Simulation summary

Calculations on anti-Ruddlesden-Popper Ca<sub>4</sub>Sb<sub>2</sub>O (space group I4/mmm, tetragonal) (-0.8% (001) biaxial strain) with DFT (PBEsol) yield an average electron effective mass of 0.19 m_0.
Calculations on beta-gallium sesquioxide (+1.5% (001) biaxial strain) with PBE+D3(BJ) yield a volume of 11 Å³/atom. In experiments on unstrained Ga2O3 (C2/m), the volume is 10.44 Å³/atom (273 K, diffraction).
Calculations on InAg<sub>7</sub>S<sub>4</sub> (space group C2/m, monoclinic) with DFT (PBEsol) (remark: without LO-TO splitting) yield a highest-frequency Γ mode without LO–TO splitting of 378 cm-1.
Calculations on RbBSe<sub>3</sub> (space group P2<sub>1</sub>/c, monoclinic) with PBE0@PBE yield a calculated bandgap energy of 3.3 eV.
With DFT (PBEsol), we obtain for BaPbS<sub>2</sub> (space group R-3m, rhombohedral) (-1% [11-20] uniaxial strain) (remark: doubtful) a directional harmonic mean hole mass ⟨1/m<sub>h</sub>*⟩⁻¹ of 0.357 m_0.
Calculations on 3R-gallium monoselenide (+2% (0001) biaxial strain) with GW (G0W0 from PBEsol) yield a calculated direct band gap of 1.327 eV. Measurements on unstrained GaSe (R3m) find a band gap of 2.0 eV.
Calculations on ordered Cd<sub>0.2</sub>Zn<sub>0.8</sub>Se (space group R3m, rhombohedral) (-0.5% (0001) biaxial strain) with WC yield a directional harmonic mean hole mass ⟨1/m<sub>h</sub>*⟩⁻¹ of 0.311 m_0.
With MACE-MPA-0+D3(BJ) (machine-learned potential), we obtain for Ga3AsSb2 (space group I-4m2) (+1.2% uniaxial strain along [001]) (remark: without LO-TO splitting) a highest-frequency Γ mode without LO–TO splitting of 234 cm-1.
Calculations on an isolated sheet of MnBr<sub>2</sub> (manganous bromide) with DFT (PBEsol) (remark: not the ground state) yield an average nearest-neighbour interatomic distance of 2.663 Å, a thickness d from the bottommost to the topmost atom of 3.006 Å, a lattice constant a of 3.808 Å and an average distance from the Mn site to its 6 nearest neighbors of 2.663 Å.
With MACE-MPA-0 (machine-learned potential), we obtain for B1 argentous fluoride (remark: without LO-TO splitting) a highest-frequency Γ mode without LO–TO splitting of 159 cm-1. Experimentally, AgF (Fm-3m) has a zone-centre TO phonon of 5.1 THz (NaCl structure).
Calculations on AlB2-type BaGa<sub>2</sub> with DFT (PBEsol) yield a DOS at the Fermi level of 0.777 states/eV per atom and an average electron speed at the Fermi level of 2.772 10⁵ m/s.
Calculations on Al<sub>6</sub>P<sub>2</sub>NAs<sub>3</sub> (space group P31m, trigonal) with DFT (PBE) yield a lowest optical phonon frequency at Γ (imaginary shown as negative) of 95.79 cm-1.
Calculations on ordered Ga<sub>1.5</sub>Al<sub>0.5</sub>O<sub>3</sub> (space group R3, rhombohedral) ((0001) biaxial strain, ε<sub>∥</sub> = +2%, ε<sub>⊥</sub> = 0) with DFT-LDA yield an average electron effective mass of 0.26 m_0.
Calculations on MnFe2Ni2 (space group P4/mmm) (-2.25% uniaxial strain along [001]) with PET-OMat-S (machine-learned potential) yield a volume of 11 Å³/atom.
Calculations on zinc-blende GaAs (space group F-43m) (-1.5% biaxial strain in the (001) plane) with hybrid DFT (HSE06) yield a calculated bandgap energy of 1.1 eV. Measurements on unstrained GaAs (cubic, F-43m) find a band gap of 1.4 eV (298 K).
With SevenNet-0+D3(BJ) (machine-learned potential), we obtain for Li<sub>6</sub>LaYP<sub>4</sub> (space group P2/m, monoclinic) a lowest optical phonon frequency at Γ (imaginary shown as negative) of 90.38 cm-1.
With DFT-LDA, we obtain for pyrargyrite silver orthothioantimonite (+1.2% (0001) biaxial strain) a strain along the (0001) plane normal of -2.113 %.
With GW (G0W0 from LDA), we obtain for rhombohedral barium metatitanate ([0001], [11-20] shear strain component = +1.5%) a calculated bandgap energy of 4.3 eV. Experiment gives unstrained BaTiO3 (perovskite, P4mm) a band gap of 3.22 eV.
With HSEsol, we obtain for an isolated sheet of ordered InTe<sub>0.25</sub>S<sub>0.75</sub> (ε<sub>biax</sub> = +1% in plane) (remark: doubtful) an E<sub>vac</sub> − E<sub>CBM</sub> of 3.7 eV.
With PET-MAD-S 1.6 (machine-learned potential), we obtain for Si<sub>3</sub>N<sub>4</sub> (trisilicon tetranitride) (space group P6<sub>3</sub>/m, hexagonal) (pressure: 20 GPa) a volume of 10 Å³/atom. Measurements on Si3N4 (P63/m) at ambient pressure find a volume of 10.39 Å³/atom (200 K, diffraction).
Calculations on ordered Ge<sub>1.5</sub>Si<sub>1.5</sub>N<sub>4</sub> (space group R3, rhombohedral) ((10-10) biaxial strain, ε<sub>∥</sub> = -2.4%, ε<sub>⊥</sub> = 0) with PBE0@PBE yield a calculated bandgap energy of 5.8 eV.
Calculations on Ga2Al2P3Sb (space group Pm) with DFT-LDA yield a formation enthalpy of -0.4 eV per atom.
With HSE06@PBE, we obtain for an isolated sheet of Sn<sub>2</sub>NBr (uniaxially strained in-plane by +1.6%, normal to a shortest lattice vector, remaining dimensions unchanged) a calculated direct band gap of 1.229 eV.
With PET-OMat-S (machine-learned potential), we obtain for PdNi3Si4 (space group Pm) (+3% biaxial strain in the (001) plane) a volume of 13 Å³/atom.
With DFT (PBE), we obtain for an isolated sheet of ZrSnS<sub>4</sub> (constrained to the TiSnS<sub>4</sub> lattice) an average nearest-neighbour interatomic distance of 2.545 Å, a thickness d from the bottommost to the topmost atom of 3.043 Å and an average distance from the Zr site to its 6 nearest neighbors of 2.566 Å.
With mBJ, we obtain for LaScNb<sub>2</sub>O<sub>8</sub> (space group I-4, tetragonal) (+1.5% [001] uniaxial strain) an average electron effective mass of 4.91 m_0.
Calculations on 1T-stannic sulfide (-2.4% (0001) biaxial strain) with PBE+D3(BJ) yield a lattice constant a of 3.579 Å, a lattice constant c of 5.916 Å, a density ρ of 4.625 g/cc, an average nearest-neighbour interatomic distance of 2.559 Å, a shortest Sn nearest-neighbour distance of 2.559 Å and a largest Sn–ligand distance in the first coordination shell of 2.559 Å. In experiments on unstrained SnS2 (P-3m1), the density is 4.3 g/cm³. In experiments on unstrained SnS2 (hP3, P-3m1), a = 3.64 Å.
Calculations on In<sub>2</sub>Ga<sub>2</sub>SeTe<sub>3</sub> (space group Fmm2, orthorhombic) (-1.5% (100) biaxial strain) with DFT (r2SCAN) yield a calculated bandgap energy of 0.3 eV.
With DFT (PBEsol), we obtain for PbFe<sub>2</sub>SnO<sub>6</sub> (space group Fm-3m, cubic) a volume of 11 Å³/atom.
Calculations on ordered Hf<sub>0.25</sub>Zr<sub>0.75</sub>N (space group Pm-3m, cubic) (constrained to the HfTi<sub>3</sub>N<sub>4</sub> lattice) with DFT (PBEsol) yield an electronic density of states near the Fermi level (within about 0.2 eV) of 0.268 states/eV per atom, a G<sub>VRH</sub> of 236.7 GPa, a VRH-averaged elastic modulus E of 617.9 GPa, an elastic constant C<sub>11</sub> of 1210 GPa, an elastic constant C<sub>12</sub> of 186.7 GPa and an elastic constant C<sub>44</sub> of 133.0 GPa.
Calculations on HfVS<sub>4</sub> (space group C2/m, monoclinic) (ferromagnetically ordered) with SCAN yield a total magnetic moment per atom of 0.2 Bohr magnetons per atom.
Calculations on Nb2Se3Te (space group P3m1) (P3m1 order with 20% unlike pairs) with PBE+D3(BJ) yield a volume of 22 Å³/atom.